Simulation summary

We ran optB88-vdW on intermetallic LaPd5Al2 (I4/mmm) (remark: doubtful: it includes the strain energy of another functional's geometry) and found that its ΔEf is -0.88 eV per atom.
We ran SOGGA11 on vanadium tin antimonide (V6SnSb) (Pm-3) and found that its density of electronic states g(E) within roughly 0.2 eV on either side of the Fermi level is 1.217 states/eV per atom.
We ran MACE-MPA-0 (machine-learned potential) on ordered Hf0.5Zr0.5VGe (I4mm) (on the lattice of HfZrNb2Ge2) and found that its minimum optical phonon frequency ω_min at the Γ point (imaginary modes negative) is 92.32 cm-1.
When SnMoS2Te2 (C2) is calculated with PBEsol (remark: doubtful: it relaxed to a cell whose proportions differ from the given one's by over 8%), the average electron effective mass is 0.82 m₀.
When francium potassium bromide (FrK3Br4) (Cmmm) is calculated with HSE06, the atomic volume is 41.1 Å3/atom.
When titanium zinc silicide (TiZn2Si) (P4/mmm) is calculated with HSE06 (remark: without LO-TO splitting), the maximum zone-center phonon frequency (no LO-TO splitting) is 332 cm-1.
We ran r²SCAN on beta-MoB (+1.2% biaxial strain in the (100) plane) and found that its atomic volume is 10.5 Å3/atom. Experimentally, unstrained MoB (I41/amd) has a volume of 10.23 Å³/atom (diffraction).
We ran DD-r2SCANH on cesium gold chloride (Cs2AuCl) (Cmcm) and found that its calculated VBM–CBM gap is 1.73 eV.
When monoclinic Cu2GeS3 (-1.5% biaxial strain in the (001) plane) is calculated with r²SCAN, the minimum optical phonon frequency ω_min at the Γ point (imaginary modes negative) is 68.64 cm-1.
When IrPd3Cu4 (P4/mmm) is calculated with PBEsol, the density of electronic states g(E) within roughly 0.2 eV on either side of the Fermi level is 0.972 states/eV per atom, the G_VRH is 60.87 GPa, the Hill Young's modulus EH is 166.1 GPa, the elastic modulus C11 is 287.2 GPa, the elastic modulus C12 is 151.5 GPa and the elastic modulus C13 is 186.1 GPa.
We ran PBEsol on intermetallic HfRhPtAl (I-4m2) (remark: doubtful) and found that its Drude ħω_p (ab-plane component) is 1.840 eV, its Drude ħω_p (c-axis component) is 3.540 eV and its (ρλ)_ab is 70.01 10⁻¹⁶ Ω m².
When Ir2AgZn4 (Cmmm) is calculated with HSE06, the density of electronic states g(E) within roughly 0.2 eV on either side of the Fermi level is 0.238 states/eV per atom.
When chalcopyrite CuBSe2 is calculated with PBEsol, the crystallographic density Dx is 5.807 g/cm³, the mean nearest-neighbour (NN) spacing is 2.151 Å, the lattice parameter a is 5.248 Å, the c-axis lattice parameter is 9.647 Å and the mean Se-site bond distance (CN = 2) is 2.082 Å.
When LiC2S2 (C2/m) is calculated with HSE06, the calculated min. direct gap is 2.067 eV.
When ordered W0.5Mo0.5Pt (I4/mmm) is calculated with LDA (VWN), the density of electronic states g(E) within roughly 0.2 eV on either side of the Fermi level is 0.778 states/eV per atom and the Fermi-surface average of vF is 3.918 10⁵ m/s.
When D022 TaNi3 (I4/mmm) (-1.2% biaxial strain in the (001) plane) is calculated with PBEsol (remark: without LO-TO splitting), the maximum zone-center phonon frequency (no LO-TO splitting) is 266 cm-1.